Computed values

Calculations on ZnSe2 in P-421m with r²SCAN yield a density of 4.81 g/cm³, an energy relative to the most stable decomposition products of 97 meV per atom and a cohesive energy per atom of 2.65 eV/atom.

With GGA-PBEsol, we obtain for TiW7 in Im-3m a density of 17.78 g/cm³, an energy relative to the most stable decomposition products of 4 meV per atom and a total density of states (TDOS) at EF of 0.35 per eV per atom.

Calculations on Ba16MnO32Zr7 in P4/mmm with r2SCAN0 yield a density of 6.15 g/cm³ and an energy relative to the most stable decomposition products of 7 meV per atom.

Calculations on In3S6Sc in R3 with r²SCAN yield a density of 4.38 g/cm³, an energy relative to the most stable decomposition products of 38 meV per atom and a cohesive energy per atom of 3.98 eV/atom.

With r²SCAN, we obtain for Pd3Sb in Pmma a density of 11.29 g/cm³, an energy relative to the most stable decomposition products of 40 meV per atom, a cohesive energy per atom of 4.10 eV/atom and a total density of states (TDOS) at EF of 0.53 per eV per atom.

With r²SCAN, we obtain for Ge4Ta3Zr in Pm-3m (treated as non-magnetic) a density of 10.43 g/cm³, a cohesive energy per atom of 5.78 eV/atom and a total density of states (TDOS) at EF of 0.552 per eV per atom.

Calculations on CsCl-type MgRh with r2SCAN+rVV10 yield a density of 7.23 g/cm³, a cohesive energy per atom of 4.26 eV/atom and a total density of states (TDOS) at EF of 0.445 per eV per atom.

With HSE, we obtain for GaO6Sm3 in Cmc21 a density of 7.20 g/cm³ and an energy relative to the most stable decomposition products of -13 meV per atom.

With r2SCAN+rVV10, we obtain for rock-salt magnesium sulfide a density of 2.68 g/cm³ and a cohesive energy per atom of 4.15 eV/atom. Experiment gives MgS (Fm-3m) a density of 2.68 g/cm³ (pycnometry) and a cohesive energy of 4.04 eV per atom (with the zero-point energy taken out).

With r2SCAN+U, we obtain for AlVMoO7 in Pnma a density of 3.38 g/cm³ and an energy relative to the most stable decomposition products of 0 meV per atom.

With r²SCAN, we obtain for Ba3O9SrTa2 in P63/m a density of 6.74 g/cm³, an energy relative to the most stable decomposition products of -20 meV per atom and a cohesive energy per atom of 6.57 eV/atom.

With GGA-PBEsol, we obtain for NZr2 in P42/mnm a density of 6.92 g/cm³, an energy relative to the most stable decomposition products of -31 meV per atom and a total density of states (TDOS) at EF of 0.49 per eV per atom.

Calculations on Li2GeN2 in P21/c with r²SCAN yield a density of 3.80 g/cm³, an energy relative to the most stable decomposition products of 30 meV per atom and a cohesive energy per atom of 3.86 eV/atom.

Calculations on Rh2Sn2Ti in Pmmn with r²SCAN yield a density of 8.87 g/cm³, an energy relative to the most stable decomposition products of 21 meV per atom, a cohesive energy per atom of 5.05 eV/atom and a total density of states (TDOS) at EF of 0.39 per eV per atom.

Calculations on Hf3CN2 in Immm with r²SCAN yield a density of 13.38 g/cm³ and a total density of states (TDOS) at EF of 0.249 per eV per atom.

Calculations on Mn2Nb Laves phase with r²SCAN yield a density of 7.63 g/cm³, an energy relative to the most stable decomposition products of -27 meV per atom, a cohesive energy per atom of 4.34 eV/atom and a total density of states (TDOS) at EF of 0.78 per eV per atom.